formula & space group & theory & remark & net spin moment [μ_B/atom] & lab value \\
\hline
CuAs2O4 & P42/mbc & DFT-LDA & doubtful: the run may have ended in a false, metastable or unconverged electronic or spin state & 0.00 & net moment = 0.15 μB/atom (at 1.85 K, by SQUID magnetometry, on randomly oriented crystals) \\
TaRe2SnSe3S5 & P3m1, #156 & rVV10 & - & 0.00 & - \\